1. ordered Mg$_{0.75}$Zn$_{0.25}$O [Pm-3m, cubic]: PBE0 band gap by PBE0 4.95 eV
2. HgCuAgGeS$_{4}$ [I-4, tetragonal]: DFT (r2SCAN) volume 21.4 Å³/atom
3. CrAl$_{3}$Zn$_{2}$O$_{8}$ [R-3m, rhombohedral]: r2SCAN+U bulk modulus 208 GPa
4. Al$_{2}$O$_{3}$ [Pna2$_{1}$, orthorhombic]: hybrid DFT (HSE06) calculated least direct gap 7.00 eV [experiment: Al2O3 (R-3c): band gap 9.0 eV]
5. RbBiO2 [C2/c]: AMSET without the carriers' screening of phonons (r2SCAN's bands fitted to HSE06's, with spin-orbit coupling) share of polar phonons in the pure crystal's scattering of electrons at 600 K 97 %, ratio of the best axis's peak power factor with electrons at 600 K by AMSET to the worst axis's at that doping 1.4, peak power factor with electrons at 600 K by AMSET along the best axis 2.2 μW/(cm K²), conductivity with 10¹⁹ electrons per cm³ at 600 K by AMSET 7 S/cm, mobility with 10¹⁹ electrons per cm³ at 600 K by AMSET 5 cm²/(V s)
6. D022 Ga$_{3}$Hf: DFT (r2SCAN) resistivity at 300 K of a square wire 8 nm wide in r2SCAN 29.4 μΩ cm
7. Ge4Te3S [Pmn21]: r2SCAN+rVV10 magnetic moment 0.00 μB/atom
8. brownmillerite-type Fe$_{2}$Sr$_{2}$O$_{5}$ [Ima2, orthorhombic]: r2SCAN+U lowest optical vibration at Γ 109 cm⁻¹
9. ordered Hf$_{0.75}$Ti$_{0.25}$N [Pm-3m, cubic]: DFT (r2SCAN) formation energy -1.88 eV/atom
10. HgAg$_{4}$I$_{6}$ [Cc, monoclinic]: DFT (r2SCAN) magnetic moment 0.00 μB/atom
11. Rb$_{4}$Cs$_{2}$O (103) surface [I4/mmm, tetragonal]: DFT (r2SCAN) (remark: perhaps lowered by a distortion) surface energy 0.08 J/m2
12. monoclinic praseodymium magnesium iron oxide Pr$_{2}$MgFeO$_{6}$ [C2/m, #12], gap: own, wavelength: 193, period: 100, width: 30, height: 150: Meep, on r2SCAN wire-grid extinction ratio at 193 nm 17.5 dB, wire-grid transmittance at 193 nm 34 %
13. ordered ZnTe$_{0.5}$S$_{0.5}$ [I-42d, tetragonal], temperature: 300: DFT (r2SCAN) lattice thermal conductivity in its best direction at 300 K by the Boltzmann equation in r2SCAN 14.54 W/(m K), mean lattice thermal conductivity with one isotope of each element at 300 K by the Boltzmann equation in r2SCAN 15.26 W/(m K), share of the heat-carrying phonons' scattering that is by four-phonon collisions at 300 K by the Boltzmann equation in r2SCAN 18.9 %, free path beyond which half of the heat is carried at 300 K by the Boltzmann equation in r2SCAN 220.1 nm, lattice thermal conductivity along a at 300 K by the Boltzmann equation in r2SCAN 14.19 W/(m K), lattice thermal conductivity along b at 300 K by the Boltzmann equation in r2SCAN 14.19 W/(m K)
14. Hg2ZnS3 [Cc]: hybrid DFT (HSE06) volume 23.7 Å³/atom
15. MgTa2O6 [P42/mnm]: r2SCAN with independent particles and HSE06's gap, where absorption reaches 1 per μm (remark: 0.58 eV above the gap) photon energy at which absorption reaches 1 per μm 5.02 eV
16. WSn$_{3}$O$_{6}$ [P1, triclinic]: DFT (r2SCAN) electronic permittivity 3.90, lowest optical vibration at Γ 25 cm⁻¹, highest vibration at Γ, with the longitudinal shift 981 cm⁻¹, mean frequency of the polar vibrations 91 cm⁻¹